Computed values

BiSeBr in P2₁/m, #11, on the lattice of BiSeCl / DD-RSH-CAM / calculated VBM–CBM gap: 1.88 eV; vs expt.: unstrained BiSeBr (Pnma): optical gap = 1.54 eV (light polarised E perpendicular to c)
MnBa₂SO₆ in P4/mmm, #123 / DFT (PBEsol) (remark: not the ground state) / N(E) within ~0.2 eV of EF: 0.124 states/eV per atom / spin polarisation near the Fermi level: 21.34 % / maximum spin magnetic moment on a single atom: 3.087 Bohr magnetons
Cd₂Pb₃S₄Se in R3m, #160 / DFT (PBEsol) / ΔEf: -0.53 eV atom⁻¹
TiSn₂S₂Se₄ in P3̄m1, #164 / optPBE-vdW (remark: doubtful: the gap is so narrow that the bands may be crossed or inverted) / calculated VBM–CBM gap: 0.14 eV
Cu₂HPSe₄ in P1, #1, on the lattice of Cu2HPS4 / DFT (r2SCAN) / electron band mass: 0.68 m_e
HgCd₅S₃Se₃ in P3m1, #156 / Stillinger-Weber (force field) / atomic volume: 26.3 Å³ per atom
W₂TaS₄Se₂ in Cm, #8 / rev-vdW-DF2 / shortest bond length from W to its first coordination sphere: 2.401 angstrom / distance from W to its farthest first-shell neighbor: 2.558 angstrom
ZnP₂ in Pna2₁, #33 / LAK (remark: doubtful: it includes the strain energy of another functional's geometry) / ΔEf: -0.38 eV atom⁻¹; vs expt.: ZnP2 (tetragonal, P41212): formation enthalpy = -101.7 kJ/mol (298 K)
C₁₄H₁₄N₄Se₆ in P1̄, #2 / HSE06+D3(BJ) / calculated VBM–CBM gap: 0.00 eV
CuCo₄Ti in F4̄3m, #216 / DFT (PBEsol) / a: 6.501 angstrom / theoretical density: 8.391 g/cc / mean nearest-neighbor separation: 2.426 angstrom
Al₄NiLa₂Ge₂ in I4/mmm, #139 / hybrid DFT (HSE06) / calculated VBM–CBM gap: 0.00 eV
Sn₂SiSe₃S in Cm, #8, Cm order with 39% unlike pairs / DFT (r2SCAN) / atomic volume: 30.5 Å³ per atom
Bi₄Sr₄K₂RbCs in I4mm, #107, -0.8% biaxial strain in the (001) plane / DFT (PBEsol) / electron band mass: 0.16 m_e
C4H6N2O4 in P-1, at 2 GPa / rVV10 (remark: doubtful) / hole effective mass (harmonic mean over directions): 3.083 m_e
ordered VSi₀.₅Ge₀.₅ in Fm3̄m, #225, at 12 GPa / PBEsol+SOC / N(E) within ~0.2 eV of EF: 1.061 states/eV per atom / mean carrier speed at the Fermi energy: 3.186 10⁵ m/s
ZnCoC4N4Se4 in I-4 / MACE-MPA-0 (machine-learned potential) / lowest zone-center optical phonon frequency (negative if imaginary): 32.49 cm⁻¹
PdCo₂Mn in P3m1, #156 / DFT (PBEsol) / atomic volume: 12.3 Å³ per atom
BeRbAs in P6₃/mmc, #194, on the lattice of RbBeP / hybrid DFT (HSE06) / mean nearest-neighbor separation: 2.611 angstrom / average distance from the As site to its 3 nearest neighbors: 2.167 angstrom
NbLaO₄ in I4₁/amd, #141, on the lattice of LuNbO4 / DD-r2SCANH / calculated VBM–CBM gap: 6.69 eV; vs expt.: unstrained NbLaO4 (monoclinic fergusonite, C2/c): band gap = 4.35 eV (powder, UV-vis diffuse reflectance)
Fe₂Ca₃O₅Br₂ in I4/mmm, #139, -4.5% biaxial strain in the (001) plane, other dimensions held / rev-vdW-DF2 (remark: doubtful) / ΔE vs. the undeformed cell: 45.66 meV/atom / average in-plane stress (σxx + σyy)/2 (tensile > 0): -11.21 GPa
Mo₂MnMgO₈ in P2, #3, +1% biaxial strain in the (010) plane, other dimensions held / DFT (r2SCAN) / total magnetic moment per atom: 0.42 μ_B/atom
CdCaO₂ in P4/mmm, #123 / RPA@r2SCAN / ΔEf: -2.27 eV atom⁻¹
Ni₂PtMn in P4/mmm, #123, at 2.5 GPa / DFT (r2SCAN) / total magnetic moment per atom: 1.36 μ_B/atom
K₂CaI₄ in C2/m, #12, on the lattice of CaTl2I4 / DFT (PBEsol) / mean nearest-neighbor separation: 3.198 angstrom / average distance from the K site to its 8 nearest neighbors: 3.588 angstrom